formula, symmetry, system, functional, remark, result, measured
La6ZnSnN2, No. 225, -, r2SCAN meta-GGA, -, ρ 6.54 g cm⁻³; energy above the convex hull of competing phases 5 meV atom⁻¹; cohesive energy of the solid 4.76 eV atom⁻¹; density of states at the Fermi level 0.41 per eV per atom, -
Li5AuO4, C2/m, -, G0W0 from r²SCAN, -, theoretical smallest vertical QP gap minus fundamental QP gap (G₀W₀ without e–h interaction) 0.04 eV, -
NaTaB3, No. 166, -, r²SCAN+rVV10, -, ρ 6.82 g cm⁻³; energy above the convex hull of competing phases 53 meV atom⁻¹; cohesive energy of the solid 6.13 eV atom⁻¹; density of states at the Fermi level 0.20 per eV per atom, -
Sc15Zr21B4C36, No. 8, -, r2SCAN meta-GGA, -, ρ 5.24 g cm⁻³; energy above the convex hull of competing phases 48 meV atom⁻¹; cohesive energy of the solid 7.10 eV atom⁻¹; density of states at the Fermi level 0.23 per eV per atom, -
β-ferric oxide, -, -, r²SCAN+U, -, average volume per atom 10 Å^3/atom, Fe2O3 (R-3c): volume = 10.06 Å³/atom (diffraction)
Ti3Al2C2, No. 166, -, r2SCAN meta-GGA, -, ΔH_f -0.7 eV atom⁻¹, -
MgNiMn3O8, R-3m, -, r²SCAN+U, -, total magnetic moment per atom 0.5 Bohr magnetons per atom, -
ThZrBi, P4/nmm, (001) surface, r²SCAN+rVV10, -, surface energy 1.3 J m⁻², -
LiAgScInO4, No. 11, -, r2SCAN meta-GGA, -, average volume per atom 12 Å^3/atom, -
Mo2AlB2, No. 127, (110) slab, r2SCAN meta-GGA, -, surface energy 2.9 J m⁻², -
pyrite-type cobalt phosphosulfide, -, -, r²SCAN+rVV10, -, ΔH_f -0.6 eV atom⁻¹, -
LiInSe2 (lithium indium diselenide), No. 115, -, r²SCAN+rVV10, -, total magnetic moment per atom 0.0 Bohr magnetons per atom, -
Na2NbSi4O11, No. 87, -, r2SCAN meta-GGA, the magnetic order is undecided, largest site-resolved magnetic moment 0.46 μB; μ_0M 0.00 T; energy advantage of parallel spin alignment over the best alternative arrangement 0.0 meV per magnetic atom, -
AuIn31P31I, No. 160, -, r²SCAN+rVV10, -, total magnetic moment per atom 0.0 Bohr magnetons per atom, -
Rb3GdSc2O6, No. 182, -, HSE06 hybrid DFT, -, theoretical E_g (direct) 4.96 eV; theoretical E_g (with SOC) 4.93 eV, -
NdB3C3, No. 223, (211) slab, r2SCAN meta-GGA, -, surface energy 0.8 J m⁻², -
BaO, P-6m2, -, HSE06 hybrid DFT, -, theoretical band-gap energy 3.5 eV, "BaO (rocksalt, Fm-3m): band gap = 4.0 eV"
Co3GaB, No. 221, (100) slab, r2SCAN meta-GGA, -, surface energy 1.8 J m⁻², -
CrFe2Pt4, P4/mmm, -, r2SCAN meta-GGA, -, ρ 15.72 g cm⁻³; energy above the convex hull of competing phases 9 meV atom⁻¹; cohesive energy of the solid 5.44 eV atom⁻¹; density of states at the Fermi level 0.68 per eV per atom, -
Ca3PbS4, No. 12, P_S, the study of a defect in DD-RSH-CAM (with r²SCAN's lattice and size correction), -, donor level below the CBM (DD-RSH-CAM) 2.73 eV; defect acceptor ionization energy E_A − E_V from DD-RSH-CAM 0.75 eV; DD-RSH-CAM energy separation between the deepest defect level and the nearer of the VBM and CBM 0.75 eV, -
Ca2Sc8N9, R-3m, interstitial He, r2SCAN meta-GGA, in a cell of 57 atoms, single-atom helium binding energy in the host -1.06 eV; relaxation volume of one He interstitial 5.3 Å³, -
CuAl2O4 (copper aluminate), No. 141, (110) slab, r²SCAN+U+rVV10, -, valence band maximum below the vacuum level 6.2 eV, -
NiPd3, No. 129, -, r2SCAN meta-GGA, -, bulk modulus B_0 189 GPa, -
Sr2SnO4 (strontium orthostannate), No. 55, -, r2SCAN meta-GGA, -, average volume per atom 15 Å^3/atom, -
Bi2Pt2AuTe4, No. 164, -, r²SCAN+rVV10, -, ρ 10.88 g cm⁻³; energy above the convex hull of competing phases 75 meV atom⁻¹; cohesive energy of the solid 3.71 eV atom⁻¹; density of states at the Fermi level 0.60 per eV per atom, -
Sc5Zr2Ta3Os10, No. 160, (10-11) slab, r2SCAN meta-GGA, -, surface energy 3.0 J m⁻², -
BiSb3O6, No. 62, -, r2SCAN meta-GGA, -, weighted surface energy of the Wulff shape 0.11 J m⁻²; flatness of the equilibrium crystal shape 1.11; elongation ratio of the Wulff shape 1.2; formation energy E_f of 5 nm NPs -1.355 eV atom⁻¹, -
ScHf6TaGe16, Cmm2, -, r2SCAN meta-GGA, -, theoretical band-gap energy 0.0 eV, -
Sr3Ge2O7, No. 139, -, r2SCAN meta-GGA, -, ρ 5.93 g cm⁻³; energy above the convex hull of competing phases 76 meV atom⁻¹; cohesive energy of the solid 5.33 eV atom⁻¹, -
SrMg2N2, P-3m1, -, r2SCAN meta-GGA, -, ρ 3.80 g cm⁻³; cohesive energy of the solid 3.83 eV atom⁻¹, -
NaThMg2P2N, P4/nmm, -, r²SCAN+rVV10, -, weighted surface energy of the Wulff shape 0.71 J m⁻²; relative area of the most exposed facet family in the Wulff construction 59 %; flatness of the equilibrium crystal shape 2.58; elongation ratio of the Wulff shape 1; sphericity of the equilibrium crystal shape 0.78; formation energy E_f of 5 nm NPs -1.045 eV atom⁻¹, -
TaN2H, No. 160, -, r²SCAN+rVV10, -, shear modulus 43 GPa; tensile modulus 113 GPa, -